When CdI2-type PdTe2 is calculated with BEEF-vdW, the volume is 26.2 Å³ per atom. In the lab, PdTe2 (P-3m1) shows a volume of 23.90 Å³/atom (113 K, diffraction).
We ran r2SCAN+D3 on 1T-VSe2 (space group P-3m1) and found that its unit-cell parameter a is 3.400 Å and its lattice parameter c is 6.085 Å. Measurements on VSe2 (P-3m1) find a = 3.356, c = 6.15 Å (C6).
When natrotantite (Na2Ta4O11) is calculated with HSE06+D3, the unit-cell parameter a is 6.157 Å and the lattice parameter c is 36.406 Å. Experiment gives Na2Ta4O11 (R-3c) a = 6.209, c = 36.609 Å (natrotantite).
When rock-salt RbF (space group Fm-3m) is calculated with BEEF-vdW, the volume is 24.8 Å³ per atom. In experiments on it, the volume is 22.43 Å³/atom (diffraction).
We ran PBE+D3 on orthorhombic LiMgPO4 (space group Pnma) and found that its static relative permittivity is 7.4. Experimentally, it has a static permittivity of 6.4 (ceramic, sintered at 950 C for 2 h).
We ran revPBE on skutterudite CeFe4P12 and found that its volume is 14.1 Å³ per atom.
We ran vdW-DF2 on L12 PdAu3 (space group Pm-3m) and found that its volume is 19.5 Å³ per atom.
When rhombohedral PrAlO3 (praseodymium aluminum oxide) (space group R-3c) is calculated with revPBE, the unit-cell parameter a is 5.436 Å and the lattice parameter c is 13.167 Å. As measured, it has a = 5.334, c = 12.97 Å.